1. Ag3LiCl2Br2 (space group R-3m), at 1 GPa: MACE-MPA-0 (machine-learned potential) volume 21.9 Å3/atom
2. CoFe (space group Cmmm): r2SCAN density of states within about 0.2 eV of the Fermi energy 0.501 states/eV per atom, spin polarization around the Fermi energy -48.96 %, highest spin moment of any atom 2.841 μB [measured: CoFe (ordered CsCl type, Pm-3m): ordered moment 3.05 μB (for Fe, approximate)]
3. PbF₂ (space group P4₁2₁2): PBEsol volume 17.7 Å3/atom [measured: PbF2 (Fm-3m): volume 17.46 Å³/atom (diffraction)]
4. Ti₅Mo₂C₃N₄ (space group Imm2), +3% isotropic strain within the (100) plane: PBEsol longest C bond length in the first coordination shell 2.210 Å, (100) out-of-plane strain -1.792 %
5. Sc₂Ge₂S₅ (space group P-3m1): rev-vdW-DF2 volume 20.7 Å3/atom
6. GeTiO4 (space group Cmmm): PBEsol (remark: doubtful) static dielectric constant κ 65.3
7. CaSi₂ (space group Fm-3m): revPBE computed band gap 0.00 eV [measured: CaSi2 (3-layer polytype, R-3m): band gap 0 eV (metallic, no gap)]
8. ZrW2VSi4 (space group Pm): SevenNet-l3i5 (machine-learned potential) bulk elastic modulus 194 GPa